At the HSE06 level, Ce4OS6 (P63mc) shows a calculated gap of one spin of 3.31 eV.
At the r2SCAN level, MgCoZn₁₂ (C2/m, no. 12) shows a mean Bader basin volume (Mg) of 5.9 Å³, a mean Bader basin volume (Co) of 14.5 Å³ and a mean Bader basin volume (Zn) of 14.9 Å³.
At the r2SCAN level, CaRuO₄ (P1̄, no. 2) shows an elastic constant (C44) of 34.5 GPa, an elastic constant (C55) of 41.2 GPa, an elastic constant (C66) of 49.5 GPa, an elastic constant (C14) of 2.7 GPa, an elastic constant (C15) of -15.4 GPa and an elastic constant (C16) of -9.4 GPa.
According to r2SCAN, Zr₃Rh₂CuAl₃ (P6̄2m, no. 189) has a unscreened plasma energy of free electrons of 3.35 eV, a least unscreened plasma energy over polarisations of 1.77 eV, a lowest plasmon of 16.21 eV, a sunlight absorbed by an opaque piece of 41 %, a daylight through a 10 nm film of 17 % and a width of hyperbolic range of 0.29 eV.
According to r2SCAN+rVV10, Tl₅Cd₃Cl₁₂ (P6̄2m, no. 189) has a nearest neighbours (Cd–Cl) of 2.63 Å and a nearest neighbours (Tl–Cl) of 3.09 Å.
At the r2SCAN level, alpha2-Ti₃Al (remark: metallic, and in good metals electrons carry most of the heat) shows an electronic thermal conductivity by Wiedemann Franz at 300 K of 14 W/(m K), a bulk over shear modulus of 1.86, a longitudinal sound speed of 6.98 km/s, a transverse sound speed of 3.91 km/s, a mean sound speed of 4.35 km/s, a Debye temperature of 508 K and a minimum lattice thermal conductivity of 1.3 W/(m K). Measurements on it find a Debye temperature of 495 K (polycrystal, calorimetric, specific heat).
According to r2SCAN+rVV10, BaSrPd₂As₂ (P3̄m1, no. 164) has a mean Bader basin volume (Ba) of 26.4 Å³, a mean Bader basin volume (Sr) of 18.9 Å³, a mean Bader basin volume (Pd) of 24.1 Å³ and a mean Bader basin volume (As) of 26.9 Å³.
At the r2SCAN+rVV10 level, NaTl₃Be₂Cl₈ (P3̄m1, no. 164) shows a distance to the next valence band of 0.01 eV.
At the r2SCAN level, CaMgPtGa₂ (Imm2, no. 44) shows a colour CIELAB (L*) of 83, a colour CIELAB (a*) of -2, a colour CIELAB (b*) of 6 and a colour CIELAB (C*) of 6.
At the r2SCAN level, Mg₄PdAg (P4/mmm, no. 123) shows a wavelength (dip in reflectance) of 690 nm and a reflectance (dip in reflectance) of 62 %.
At the r2SCAN level, LaHf₄N₆ (Cmcm, no. 63) shows a mean Bader basin volume (La) of 17.5 Å³, a mean Bader basin volume (Hf) of 10.8 Å³ and a mean Bader basin volume (N) of 13.5 Å³.
At the r2SCAN level, HfPt6Cu (P4/mmm) shows a states at Fermi level with spin-orbit coupling of 0.85 per eV per atom and a cohesive energy with spin-orbit coupling of 5.73 eV/atom.